{"formula": "zinc palladium scandium oxide (Zn8PdSc15O32)", "sg": "C2/m", "xc": "hybrid DFT (HSE06)", "volume [Å³ per atom]": 12}
{"formula": "hafnium molybdenum antimonide (HfMoSb4)", "sg": "Cm", "xc": "hybrid DFT (HSE06)", "volume [Å³ per atom]": 23}
{"formula": "molybdenum rhodium silicide (MoRhSi)", "sg": "Pnma", "xc": "DFT (r2SCAN)", "volume [Å³ per atom]": 14}
{"formula": "BBiO3", "sg": "P2_1/c", "xc": "r²SCAN+rVV10", "volume [Å³ per atom]": 13, "experimental value": "volume 13.07 Å³/atom (diffraction)"}
{"formula": "intermetallic Ca6Mg2Cd", "sg": "P4_2/mnm", "xc": "r²SCAN+rVV10", "volume [Å³ per atom]": 34}
{"formula": "intermetallic ZrNbNi6", "sg": "Pmm2", "xc": "DFT (r2SCAN)", "volume [Å³ per atom]": 12}
{"formula": "intermetallic SrMg6Zn3", "sg": "C2/m", "xc": "r²SCAN+rVV10", "volume [Å³ per atom]": 21}
{"formula": "B2O6SnZr", "sg": "R-3", "xc": "hybrid DFT (HSE06)", "volume [Å³ per atom]": 12}
{"formula": "copper sulfide (Cu5S4)", "sg": "P3m1", "xc": "r²SCAN+rVV10", "volume [Å³ per atom]": 16}
{"formula": "cadmium beryllium selenide (Cd4BeSe5)", "sg": "I-4", "xc": "DFT-LDA", "volume [Å³ per atom]": 24}
{"formula": "Y5Te4Se", "sg": "I4/m", "xc": "r²SCAN+rVV10", "volume [Å³ per atom]": 28}
{"formula": "gamma-AgI", "xc": "r²SCAN+rVV10", "volume [Å³ per atom]": 35, "experimental value": "volume 34.31 Å³/atom (diffraction)"}
{"formula": "AlMgN3Si", "sg": "P2_1", "xc": "HSE06+D3", "volume [Å³ per atom]": 10}
{"formula": "bismuth tantalum oxide (BiTaO4)", "sg": "Pbcn", "xc": "DFT (r2SCAN)", "volume [Å³ per atom]": 14, "experimental value": "BiTaO4 (Pnna): volume 13.72 Å³/atom (diffraction)"}
{"formula": "HSbTi3", "sg": "Pm-3m", "xc": "DFT (r2SCAN)", "volume [Å³ per atom]": 14}
{"formula": "Ti36F", "sg": "P-3m1", "case": "no spin", "xc": "DFT (r2SCAN)", "volume [Å³ per atom]": 17}